Calculated properties

## tetragonal KN₃ [#140], using the r²SCAN-relaxed structure
r²SCAN with independent particles and G0W0's gap results
ε_inf: 2.63
expt.: electronic permittivity = 2.3

## ZnB₁₂O₁₄(OH)₁₀ [#14], cell and ions relaxed in r2SCAN+rVV10
G₀W₀@HSE06 results
calculated direct band gap: 9.91 eV

## LiCu₃TiS₄ [#215]
HSE06+D3 results
calculated band gap E_g: 2.6 eV
expt.: band gap = 2.23 eV (powder, diffuse reflectance)

## Bi₂MoO₆ [#14]
PBE+U results
static k value: 36

## GdPt2 [Fd-3m]
B3LYP results
volume: 20 Å³/atom
expt.: volume = 18.54 Å³/atom (diffraction)

## antifluorite Be₂B
MS2 results
orientation-averaged shear modulus G: 103 GPa
Young's modulus (isotropic average): 251 GPa
polycrystalline Poisson's ratio ν: 0.225
stiffness matrix element C11: 245 GPa
stiffness matrix element C12: 106 GPa
stiffness matrix element C13: 106 GPa
expt.: shear modulus = 130 GPa (ceramic, contains BeO and BeB2 impurities, some porosity)

## columbite CoNb₂O₆
HSE06+D3 results
remark: D3 may have made this false
static k value: 23
expt.: static permittivity = 22 (ceramic, at 6.7 GHz)

## CoP₃ skutterudite
DFT (r2SCAN) results
formation energy per atom: -0.5 eV atom⁻¹
expt.: formation enthalpy = -204.6 kJ/mol (298 K)